DFT results

DFT (PBE) run on Ni2GeSi (P21) (remark: doubtful: it includes the strain energy of another functional's geometry) finished: ΔEf = -0.25 eV/atom
DFT (PBE) run on trigonal Hg3 S1 Se1 Te1 (No. 156), on the lattice of Cd3SSeTe finished: calculated bandgap = 0.00 eV
PET-OMat-S (machine-learned potential) run on NiAs-type NiTe (No. 194) finished: cell volume per atom = 18.4 A^3/atom; vs experiment: volume = 18.15 Å³/atom (diffraction)
EAM (force field) run on hexagonal CuCo2Ni intermetallic (No. 187) finished: elastic modulus C44 = 53.91 GPa, Poisson's ratio νH in the Hill approximation = 0.316, polycrystalline longitudinal elastic wave velocity vl = 5.267 km/s, polycrystalline shear wave velocity = 2.730 km/s, Debye temperature ΘD from the average sound velocity = 405.8 K
DFT (PBE) run on SrCaTiO4 (I4mm), -3% biaxial strain in the (001) plane, other dimensions held (remark: doubtful) finished: electron effective mass = 0.57 m_e
PBE+D3(BJ) run on InGa3Se3S (P3m1), +1.5% uniaxial strain along [0001], other dimensions held (remark: without LO-TO splitting) finished: highest-frequency Γ mode without LO–TO splitting = 299 1/cm
DFT (PBE) run on trigonal C1 Cd1 Se1 Zr1 (No. 156), -2% uniaxial strain along [0001] (remark: without LO-TO splitting) finished: highest-frequency Γ mode without LO–TO splitting = 736 1/cm
BLYP run on L10 PdPt (P4/mmm) finished: density of states within about 0.2 eV of the Fermi energy = 2.058 states/eV per atom, average Fermi velocity = 2.936 10⁵ m/s, GH = 34.93 GPa, isotropic Young's modulus in the Voigt–Reuss–Hill (VRH) scheme = 97.75 GPa, elastic modulus C11 = 230.7 GPa, elastic modulus C12 = 115.4 GPa
r2SCAN+rVV10 run on monoclinic ordered SnPtS3.5Se0.5 (No. 8), +3% uniaxial strain along [100], other dimensions held finished: hole conductivity effective mass (directional harmonic mean) = 1.168 m_e
DFT (PBEsol) run on orthorhombic sodium lanthanum titanium oxide NaLaTi2O6 (No. 38), +2.4% biaxial strain in the (010) plane, other dimensions held (remark: doubtful) finished: hole conductivity effective mass (directional harmonic mean) = 1.299 m_e
SevenNet-0 (machine-learned potential) run on orthorhombic nickel germanide NiGe2 (No. 64), +2% biaxial strain in the (001) plane finished: cell volume per atom = 15.5 A^3/atom
DFT (PBEsol) run on rhombohedral indium gallium magnesium oxide InGaMgO4 (No. 160), -1.5% biaxial strain in the (0001) plane finished: strain energy = 4.782 meV/atom, avg. in-plane stress (+ = tension) = -4.352 GPa
DFT (PBE) run on ordered Sn0.5Ge0.5Bi2Se4, free-standing 2D crystal, +1% biaxial strain in its plane (remark: doubtful) finished: workfunction = 5.71 eV
r2SCAN+rVV10 run on monoclinic ordered W0.5Mo0.5O3 (No. 11), +2% biaxial strain in the (001) plane finished: hole conductivity effective mass (directional harmonic mean) = 1.772 m_e, strain energy = 8.434 meV/atom, avg. in-plane stress (+ = tension) = 5.252 GPa
PET-OMat-S (machine-learned potential) run on 4H-SiC, +0.5% biaxial strain in the (0001) plane finished: strain energy = 0.938 meV/atom, avg. in-plane stress (+ = tension) = 2.835 GPa
DFT (PBEsol) run on rhombohedral ordered AlP0.5As0.5 (No. 160), +1% biaxial strain in the (0001) plane finished: a = 3.981 angstrom, c-axis length = 19.21 angstrom, ρ_calc = 3.020 g/cc, average nearest-neighbor distance = 2.401 angstrom, min. Al–1NN distance = 2.372 angstrom, longest Al–neighbour distance in the first coordination sphere = 2.458 angstrom
LAK run on rhombohedral C2 N5 Ti6 V1 (No. 160) finished: cell volume per atom = 9.8 A^3/atom
MACE-MPA-0 (machine-learned potential) run on trigonal PdPtNi intermetallic (No. 156) finished: lowest zone-center optical phonon frequency (negative if imaginary) = 73.78 1/cm
DFT (PBEsol) run on tetragonal Hf1 O4 Si1 (No. 125) finished: average nearest-neighbor distance = 1.756 angstrom, a = 5.027 angstrom, c-axis length = 4.503 angstrom, average distance from the Si site to its 6 nearest neighbors = 1.968 angstrom
DFT (PBEsol) run on orthorhombic Co3Cu3Sn2 intermetallic (No. 25), -2.25% uniaxial strain along [010] finished: density of states within about 0.2 eV of the Fermi energy = 0.933 states/eV per atom, spin polarization near EF = -45.29 %, largest local spin magnetic moment μ_spin = 0.924 μB, strain energy = 3.564 meV/atom, uniaxial tensile stress (negative in compression) = -3.617 GPa
PET-OMat-S (machine-learned potential) run on Cd3ZnSSe3 (R3m) finished: cell volume per atom = 27.3 A^3/atom
HSE06@PBE run on MgTe (Fm-3m), +2% uniaxial strain along [111] finished: calculated minimum vertical band gap = 3.030 eV; vs experiment: unstrained MgTe (F-43m): band gap = 3.6 eV
r2SCAN meta-GGA run on lonsdaleite Si, -1.5% biaxial strain in the (0001) plane (remark: without LO-TO splitting) finished: highest-frequency Γ mode without LO–TO splitting = 528 1/cm; vs experiment: unstrained Si (4-layer polytype, P63/mmc): highest zone-centre phonon = 516 cm⁻¹ (powder, Raman at room temperature)
GLLB-SC run on trigonal copper indium scandium oxide Cu2InScO4 (No. 162) finished: electron effective mass = 0.61 m_e